DFT results

crystal; space group; system; experiment; method; computed band-gap energy [eV]
CdCsCl3; R3m; lattice parameters set to CsGeCl3 values; unstrained CdCsCl3 (P63/mmc): optical gap 4.75 eV (optical absorption); GW (G₀W₀@PBE); 3.6
sigma-Ta2Al; P42/mnm; at 5 GPa; Ta2Al (P42/mnm) at ambient pressure: band gap 0 eV (metallic, no gap); revTPSS; 0.0